First-principles data

crystal, symmetry, case, functional, volume [Å3/atom], observed
Al9Co2Ac, P6/mmm, -, DFT (r2SCAN), 17.4, -
Ta3TiS6, P6322, -, DFT (r2SCAN), 18.1, -
Cu3Ac2Sr4Ba6O6N6, Immm, -, DFT (PBEsol), 19.4, -
Mo16V16O87Te, R3m, non-spin-polarized, r²SCAN+rVV10, 14.2, -
Ir3ThCsSi3, P4/nmm, -, r²SCAN+rVV10, 23.7, -
Ga3Te2S, C2/m, -, optB86b-vdW, 27.9, -
AlCa3LiAs2Se2, P2/m, -, r²SCAN+rVV10, 23.0, -
V4CrMg3P16O48, P2, -, r²SCAN+U, 12.2, -
TiMn2Sr6Ge3O18, P-3m1, -, DFT (r2SCAN), 11.1, -
ReTlO3, Cmcm, -, DFT (r2SCAN), 15.6, -
TcTa2B2, Pnnm, -, DFT (r2SCAN), 11.9, -
Tc4ThGe2, Pnnm, -, DFT (r2SCAN), 17.0, -
ZrTaBe2Si2, P-3m1, -, DFT (r2SCAN), 13.6, -
WKO3, Pm-3m, -, DFT (r2SCAN), 12.1, -
RbBaAu3, Cmcm, -, DFT (r2SCAN), 31.1, -
Nb15CrNi8O48, P1, -, r²SCANh, 11.0, -
Mn3B, P42/n, -, DFT (r2SCAN), 10.3, -
dibarium silicide (Ba2Si), P-62m, -, DFT (r2SCAN), 38.2, -
MnSrGe, P4/nmm, -, r²SCAN+rVV10, 23.7, volume = 24.26 Å³/atom (diffraction)
RuZr2Sb2, Pn-3m, -, DFT (r2SCAN), 23.7, -
RaGe4O9, Pna21, -, DFT (r2SCAN), 14.2, -
Nb3HfSe2, Cm, -, r²SCAN+rVV10, 19.9, -
Sn16RhSr32, Im-3m, -, DFT (r2SCAN), 41.7, -
LaYO4, P21/m, -, DFT (r2SCAN), 14.2, -